Computed values

Sn₃SSe₂Te₃ [P3m1]
functional: HSE06
remark: doubtful: it includes the strain energy of another functional's geometry
formation energy: -0.10 eV/atom

chalcopyrite silver indium selenide [I4̄2d], -1.5% uniaxial deformation along [110]
functional: PET-OMAD-S (machine-learned potential)
lowest optical phonon at the zone centre (negative if imaginary): 22.11 cm⁻¹

ZrTiW [Imma]
functional: PBEsol
density of states within about 0.2 eV of the Fermi level: 1.358 states/eV per atom
shear modulus (Hill average): 38.32 GPa
Young's modulus (Hill average): 106.5 GPa
Drude plasma energy (mean over directions): 3.582 eV
resistivity times mean free path, ρλ (mean over directions): 10.90 10⁻¹⁶ Ω m²
Poisson's ratio (Hill average): 0.389

SnSi₄C [Imm2], P = 12 GPa
functional: r²SCAN
density of states within about 0.2 eV of the Fermi level: 0.205 states/eV per atom

K3OI [Pm-3m]
functional: LDA
volume: 27.2 Å³/atom
experiment: volume = 29.49 Å³/atom (diffraction)

Ga₄CO₄ [I4̄], +1% uniaxial deformation along [110]
functional: r²SCAN
lowest optical phonon at the zone centre (negative if imaginary): 158.0 cm⁻¹
mean electronic relative permittivity: 4.092
long-wavelength refractive index (mean over directions): 2.023

Pb₂SiO₄ (lead orthosilicate) [I4/mmm]
functional: WC
remark: doubtful: the cell is unstable against strain in DFT
bulk modulus: 101 GPa

YScIn₂N₄ [I4̄m2], under biaxial strain of +4.5% in the (001) plane, other dimensions fixed
functional: HSE06
computed band gap: 1.81 eV